Computed values

## SnAgNi2 (Fm-3m, no. 225), on the lattice of Ni2MnSn
r²SCAN results
calculated band gap: 0.00 eV

## rocksalt lanthanum monosulfide
r²SCAN results
V/N: 25.6 Å3/atom
experiment: volume = 24.24 Å³/atom (diffraction)